Calculations on tetragonal Zn2GeSnAs4 [I-42m] with MACE-MPA-0 (machine-learned potential) yield a K_0 of 60 GPa. With Stillinger-Weber (force field), we obtain for trigonal CdZn7S6Se2 [P3m1] a K_0 of 81 GPa. With DFT (PBEsol), we obtain for tetragonal Hg2SiTe4 [I-42m] a K_0 of 26 GPa. Calculations on cubic SrNbSe3 [Pm-3m] with HSE06 hybrid DFT yield a K_0 of 78 GPa. Calculations on tetragonal Nb5WSi4 [P4/mmm] with r2SCAN meta-GGA yield a K_0 of 188 GPa. Calculations on rhombohedral Lu2SiSe [R-3m] with DFT (PBEsol) yield a K_0 of 74 GPa. With MACE-MPA-0 (machine-learned potential), we obtain for trigonal Nb3Cr2Mo4 [P-3m1] (on the lattice of Nb3W2Mo4) a K_0 of 172 GPa. With DFT (PBEsol), we obtain for trigonal GaAlAsSb [P3m1] (on the lattice of GaAlPSb) a K_0 of 74 GPa. With r2SCAN meta-GGA, we obtain for trigonal MgCd3Zn2Se6 [P3m1] a K_0 of 55 GPa. Calculations on cubic Ba4Ni [Pm-3m] with HISS yield a K_0 of 13 GPa. With PET-OMAD-S (machine-learned potential), we obtain for monoclinic Rb2YBiS4 [P2/m] a K_0 of 43 GPa. Calculations on Pb3Ge5 [R3m] with MACE-MPA-0 (machine-learned potential) yield a K_0 of 39 GPa. With MACE-MPA-0 (machine-learned potential), we obtain for tetragonal V3Pd2Pt [P4/mmm] a K_0 of 196 GPa. Calculations on orthorhombic Sc2Pt2Al [Immm] with PET-OMat-S (machine-learned potential) yield a K_0 of 126 GPa. Calculations on monoclinic PdAg2Sn4 [C2/m] with DFT (PBEsol) yield a K_0 of 82 GPa. Calculations on WCo2 [Fd-3m] with DFT (PBEsol) yield a K_0 of 319 GPa. With PET-OMat-S (machine-learned potential), we obtain for tetragonal Nb3MnFe2 [P4/mmm] a K_0 of 190 GPa. With DFT (PBEsol), we obtain for orthorhombic molybdenum digermanide [Pnma] a K_0 of 176 GPa. With MACE-MPA-0 (machine-learned potential), we obtain for tetragonal MnFe4Co2Pd [P4_2/mmc] a K_0 of 168 GPa. Calculations on IrNi [Pm-3m] with HSE06 hybrid DFT yield a K_0 of 315 GPa. With r2SCAN meta-GGA, we obtain for tetragonal MnAu2 [I4/mmm] a K_0 of 130 GPa. Calculations on orthorhombic PbZn2O3 [Immm] (on the lattice of BaZn2O3) with r2SCAN meta-GGA yield a K_0 of 110 GPa. Calculations on CdTe [P-3m1] with DFT-LDA yield a K_0 of 34 GPa. In experiments on CdTe (zincblende, F-43m), the bulk modulus is 42 GPa (powder, high-pressure XRD). With PET-OMat-S (machine-learned potential), we obtain for rhombohedral ZrTiV3Fe [R3m] a K_0 of 151 GPa.